First-principles data

1. α-SnO in P4/nmm, sheet, 3 layers: DFT-LDA calculated smallest direct gap 1.871 eV [experimental value: bulk SnO (P4/nmm): smallest direct gap = 2.5 eV]
2. BiSbSnTe4 in No. 160, sheet, thickness of 2 layers: HSEsol calculated smallest direct gap 0.654 eV
3. Hf3S4Se2 in No. 8, sheet, 1 layer thick: PBE+D3(BJ) calculated smallest direct gap 0.994 eV
4. Li3Cl2I in I4/mmm, (110) surface, 11.0 Å film: GGA-PBEsol calculated smallest direct gap 4.924 eV
5. AsF6Rb in No. 148, (11-20) facet, film thickness 7.6 Å: HSE06@PBE calculated smallest direct gap 8.231 eV
6. HfO2 in No. 137, (100) facet, film thickness 5.4 Å: HSE06@PBE calculated smallest direct gap 4.232 eV [experimental value: bulk HfO2 (phase not stated): smallest direct gap = 5.9 eV]
7. AlGaO3 in No. 148: PBE+D3 calculated smallest direct gap 3.796 eV [experimental value: AlGaO3 (alloy, R-3c): band gap = 6.45 eV (film, XPS energy-loss onset)]
8. wurtzite InP: PBE+D4 calculated smallest direct gap 0.691 eV [experimental value: InP (P63mc): band gap = 1.42 eV (nanostructure, 300 K, photoluminescence)]
9. LaNbO4 in No. 88, (001) facet, film thickness 5.8 Å: optB88-vdW calculated smallest direct gap 4.115 eV [experimental value: bulk LaNbO4 (monoclinic fergusonite, C2/c): band gap = 4.35 eV (powder, UV-vis diffuse reflectance)]
10. ferroelectric LiTaO3 in R3c, (11-20) surface, 10.4 Å film: GGA-PBE calculated smallest direct gap 3.525 eV [experimental value: bulk LiTaO3 (R3c): smallest direct gap = 4.9 eV (298 K)]
11. GeN4Si2 in No. 11, (010) facet, film thickness 5.9 Å: DFT-LDA calculated smallest direct gap 1.597 eV
12. O5Ta2 in No. 12, (001) facet, film thickness 6.9 Å: HSE06@PBE calculated smallest direct gap 4.590 eV [experimental value: bulk O5Ta2 (Amm2): band gap = 4.0 eV (powder, diffuse reflectance)]
13. WZ AlAs, (11-20) facet, film thickness 8.1 Å: r2SCAN meta-GGA calculated smallest direct gap 2.052 eV [experimental value: bulk AlAs (zinc blende, F-43m): smallest direct gap = 3.03 eV (300 K)]
14. AlAs2Ga in No. 31: HSE06@PBE calculated smallest direct gap 1.977 eV
15. Ag2BrCl in No. 166: HSE06@PBE calculated smallest direct gap 2.052 eV
16. As2In3Sb in No. 156, (11-20) facet, film thickness 8.8 Å: HSE06 hybrid DFT calculated smallest direct gap 1.397 eV